K2PdF4 (potassium palladium fluoride) in I4/mmm; PBE; average volume per atom 17.9 A^3/atom
BaPb2Sn3O9 (barium lead tin oxide) in P4/mmm, +3% uniaxial strain along [110]; SevenNet-l3i5 (machine-learned potential); average volume per atom 14.5 A^3/atom
As2Se3 in C2/m, +1% biaxial strain in the (100) plane; PET-OMat-S+D3(BJ) (machine-learned potential); average volume per atom 23.5 A^3/atom [experiment: unstrained As2Se3 (C2/m): volume 23.13 Å³/atom (diffraction)]
rock-salt InP; LDA; average volume per atom 20.2 A^3/atom [experiment: InP (F-43m): volume 25.03 Å³/atom (diffraction)]
NiV2S4 (nickel vanadium sulfide) in C2/m; PET-OMat-S (machine-learned potential); average volume per atom 14.7 A^3/atom
Na2NiO2 (sodium nickel oxide) in Immm; SevenNet-l3i5 (machine-learned potential); average volume per atom 12.8 A^3/atom [experiment: Na2NiO2 (Cmc21): volume 11.84 Å³/atom (diffraction)]
CsCuI3 (cesium copper iodide) in P63/mmc; SevenNet-l3i5 (machine-learned potential); average volume per atom 39.8 A^3/atom
Ta4WTi2C7 in Cm, -2.4% biaxial strain in the (001) plane; PET-OMAD-S (machine-learned potential); average volume per atom 10.3 A^3/atom